| formula | space group | case | method | remark | result | measured |
|---|---|---|---|---|---|---|
| Ta3W3Mo2 | Immm | - | DFT-PBEsol | - | heat of formation -0.1 eV/atom | - |
| Al1 As5 Ga2 In2 | I4̄m2, tetragonal | - | hybrid DFT (HSE06) | - | calculated largest gap near E_F 1.081 eV; calculated energy separation between the highest filled and lowest empty states 1.081 eV | - |
| Ba1 Fe1 Na2 O8 V2 | P3̄m1, trigonal | - | DFT (r2SCAN) | - | heat of formation -2.6 eV/atom | - |
| As4 Ga3 In3 P2 | P1, triclinic | neutral missing As atom (site 3 of 4), pure-element reservoirs, 24-atom supercell | DFT (r2SCAN) | - | defect formation enthalpy ΔH_f 2.4 eV | - |
| ScTe | P63/mmc | - | DFT (r2SCAN) | - | length of lattice vector a 4.132 Å; lattice constant c 13.75 Å | a = 4.097, c = 13.602 Å (293 K, diffraction) |
| Ca8 In1 Mg2 | Imm2, orthorhombic | - | DFT-PBEsol | - | heat of formation -0.1 eV/atom | - |
| Ag1 In2 Ni2 | P3̄m1, trigonal | - | hybrid DFT (HSE06) | - | average DOS within approximately ±0.2 eV of the Fermi level 0.363 states/eV per atom | - |
| hexagonal chromium disilicide | - | Cr-site Au, 1-in-9 replacement | DFT (r2SCAN) | - | calculated energy separation between the highest filled and lowest empty states 0.000 eV | - |
| CaSeO4 | Cmce | - | hybrid DFT (HSE06) | - | length of lattice vector a 7.231 Å; b-axis lattice constant 14.50 Å; lattice constant c 6.415 Å | a = 7.192, b = 14.404, c = 6.398 Å (single crystal, single-crystal X-ray diffraction, on the paper's own axes) |
| Ca1 La2 Mg1 | P4mm, tetragonal | neutral O in an interstitial position, pure-element reservoirs, 32-atom supercell | MACE-MPA-0 (machine-learned potential) | - | defect formation enthalpy ΔH_f -5.4 eV | - |
| Cd1 Ga2 In1 Zn2 | P4mm, tetragonal | - | vdW-DF3-opt2 | - | cell volume per atom 19 Å^3/atom | - |
| Hf2 Ir3 Ru3 Sc3 Zr1 | Imm2, orthorhombic | - | hybrid DFT (HSE06) | - | cell volume per atom 17 Å^3/atom | - |
| Al9 As1 Ga6 P11 Sb3 | C2, monoclinic | - | N12 | - | calculated largest gap near E_F 0.841 eV; calculated energy separation between the highest filled and lowest empty states 0.841 eV | - |
| Na3SbO4 | P4122 | - | DFT-PBEsol | doubtful | hole eff. mass (directional harmonic avg.) 7.277 m₀ | - |
| Mg1 S1 Se5 Zn5 | Cm, monoclinic | neutral missing Zn atom (site 1 of 5), 36-atom simulation cell | r2SCAN+D3(BJ) | doubtful: the moment doesn't fit the electron count, so bands are partly filled on this k-mesh | cell spin magnetic moment 0.979 μB; largest local magnetic moment (spin contribution) 0.141 μB | - |
| Pb5 S2 Se1 Te2 | C2, monoclinic | S-site Br (site 1 of 2), 1-in-6 replacement | DFT (r2SCAN) | - | substitutional energy 0.0 eV | - |